Simulation summary

## ordered GeS0.5Se0.5 (Pmn21, orthorhombic), Cl_S defect, 25% Cl
r²SCAN+rVV10 results
unit cell dimension a: 3.696 angstrom
lattice parameter b: 10.77 angstrom
c-axis length: 4.469 angstrom
average distance from the dopant site to its 3 nearest neighbors: 2.812 angstrom
ΔV/V (per-atom volumes): -0.256 %

## NiLaSb (P63/mmc, hexagonal), Bi_Sb defect, 1 in 8
r2SCAN meta-GGA results
unit cell dimension a: 4.413 angstrom
c-axis length: 8.531 angstrom
average distance from the dopant site to its 3 nearest neighbors: 2.617 angstrom
ΔV/V (per-atom volumes): 0.655 %

## D022 vanadium trialuminide, Sc_V defect, 1 in 9
r2SCAN meta-GGA results
unit cell dimension a: 3.766 angstrom
c-axis length: 8.321 angstrom
average distance from the dopant site to its 12 nearest neighbors: 2.806 angstrom
ΔV/V (per-atom volumes): 2.158 %

## Mo3B2 (P4/mbm, tetragonal), Ge_Mo defect (6-fold site), 4.17% Ge
r2SCAN meta-GGA results
unit cell dimension a: 6.013 angstrom
c-axis length: 3.153 angstrom
average distance from the dopant site to its 6 nearest neighbors: 2.464 angstrom
ΔV/V (per-atom volumes): 0.325 %

## VNb2TaN4 (P-6m2, hexagonal), Ti_V defect, 1 in 4
r2SCAN meta-GGA results
unit cell dimension a: 2.913 angstrom
c-axis length: 11.28 angstrom
average distance from the dopant site to its 6 nearest neighbors: 2.147 angstrom
ΔV/V (per-atom volumes): 0.642 %

## scheelite-type yttrium orthovanadate
r2SCAN meta-GGA results
unit cell dimension a: 5.034 angstrom
c-axis length: 11.20 angstrom
observed: a = 5.04, c = 11.24 Å (powder, X-ray diffraction)

## AgNCO (R-3, rhombohedral)
HSE06 hybrid DFT results
unit cell dimension a: 16.11 angstrom
c-axis length: 5.759 angstrom
observed: a = 15.39, c = 5.713 Å (diffraction)

## Mn2Ca2O2SSe (P1, triclinic), Fe_Mn defect (9-fold site), 1 in 8
HSE06 hybrid DFT results
unit cell dimension a: 5.878 angstrom
lattice parameter b: 7.043 angstrom
c-axis length: 7.653 angstrom
average distance from the dopant site to its 2 nearest neighbors: 1.906 angstrom
ΔV/V (per-atom volumes): -0.359 %

## SrHN (I4mm, tetragonal)
HSE06 hybrid DFT results
unit cell dimension a: 3.780 angstrom
c-axis length: 5.996 angstrom
density ρ: 3.978 g/cm^3
mean nearest-neighbor separation: 1.496 angstrom
minimum interatomic distance: 1.029 angstrom

## AgPd2AuO4 (P2/m)
r2SCAN meta-GGA results
unit cell dimension a: 6.329 angstrom
lattice parameter b: 3.030 angstrom
c-axis length: 6.331 angstrom

## ZnK3H5 (I4/mcm, tetragonal)
DFT (PBEsol) results
unit cell dimension a: 7.395 angstrom
c-axis length: 11.04 angstrom
density ρ: 2.066 g/cm^3
mean nearest-neighbor separation: 2.124 angstrom
average distance from Zn to its 4 nearest neighbors: 1.645 angstrom
observed: a = 7.582, c = 11.167 Å (diffraction)

## Mg2Y3In (P-3m1)
r2SCAN meta-GGA results
unit cell dimension a: 5.346 angstrom
c-axis length: 6.557 angstrom
density ρ: 4.401 g/cm^3
mean nearest-neighbor separation: 3.218 angstrom
minimum interatomic distance: 3.199 angstrom